Computed values

Within GGA-PBEsol, AgAl2CuS4 (space group #121) (remark: without LO-TO splitting) is found to have a top optical phonon of 445 cm-1.

CaH6IrK (space group #216) was studied in N12 (remark: without LO-TO splitting), where its top optical phonon equals 2050 cm-1.

BTi2 (space group #166) was studied in HSE (remark: without LO-TO splitting), where its top optical phonon equals 566 cm-1.

YNi2SiP (space group I4mm) was studied in GGA-PBEsol (remark: without LO-TO splitting), where its top optical phonon equals 419 cm-1.

Se3Zr (space group #11) (-1.5% (001) biaxial strain) was studied in rVV10 (remark: without LO-TO splitting), where its top optical phonon equals 271 cm-1. In experiments on unstrained Se3Zr (Se3Zr type, P21/m), the highest zone-centre phonon is 302 cm⁻¹ (Ag mode, Se-Se pair stretch, Raman).

ordered Ga0.5Al0.5BN2 (space group #160) (+0.5% (0001) biaxial strain) was studied in r²SCAN (remark: without LO-TO splitting), where its top optical phonon equals 1160 cm-1.

Within r²SCAN, moissanite-6H (CSi) (remark: without LO-TO splitting) is found to have a top optical phonon of 954 cm-1. Experiment gives CSi (3C (zinc blende), F-43m) a highest zone-centre phonon of 797.5 cm⁻¹ (292 K, FTIR reflectance).

BaCdCO3F2 (space group P63/m) was studied in r²SCAN (remark: without LO-TO splitting), where its top optical phonon equals 1458 cm-1.

Within GGA-PBEsol, BaLaO6Zr2 (space group #123) (remark: without LO-TO splitting) is found to have a top optical phonon of 712 cm-1.

Ru2VZn (space group #123) (-1.5% [110] uniaxial strain) was studied in HSE03 (remark: without LO-TO splitting), where its top optical phonon equals 298 cm-1.

Within r²SCAN, Ru3Zr5 (space group #123) (remark: without LO-TO splitting) is found to have a top optical phonon of 251 cm-1.

Within r²SCAN, CdHg2SSeTe (space group #4) (remark: without LO-TO splitting) is found to have a top optical phonon of 262 cm-1.